Crystal; Symmetry; System; Functional; Remark; Result; observed
β-InSe; -; -; LDA; -; theoretical lowest direct bandgap 0.145 eV; band gap 1.34 eV (as the energy of the lowest free exciton, at 17 K, by optical absorption, on a single crystal)
rhombohedral ZrYCl₂; R3m; -; r2SCAN+D3(BJ); -; "near-Fermi-level density of states (DOS, window half-width ≈ 0.2 eV) 0.776 states/eV per atom; average band velocity magnitude at E_F 1.136 10⁵ m/s"; -
monoclinic Al₈YK; C2/m; (010) surface plane, 8.6 Å thick film; LDA; -; "average nearest-neighbor distance ⟨d_NN⟩ 2.726 Å; distance between the top and bottom atomic planes of the slab 7.455 Å; minimum atomic pair distance r_min 2.557 Å"; -
ZrPtS2Se2; P3m1; neutral Se vacancy (next to 3 Pt), 24-atom cell, from the pure elements; rev-vdW-DF2; -; E_f 2.10 eV; -
monoclinic Cu₃In₂ScO₆; C2/m; (010) surface plane, 9.8 Å thick film; r2SCAN; -; EA 3.49 eV; -
tetragonal AlCoAg; I4mm; (100) surface plane, 5.8 Å thick film; PBEsol; -; work function φ 4.29 eV; -
trigonal CrTiS₂; P-3m1; (10-10) surface plane, 5.9 Å thick film; PET-OMat-S (machine-learned potential); -; surface energy 0.58 J m-2; -
rhombohedral Sb; -; neutral nitrogen interstitial defect, pure-element reservoirs, 32-atom supercell; PBE+D4; doubtful: it includes the strain energy of another functional's geometry; E_f 2.01 eV; -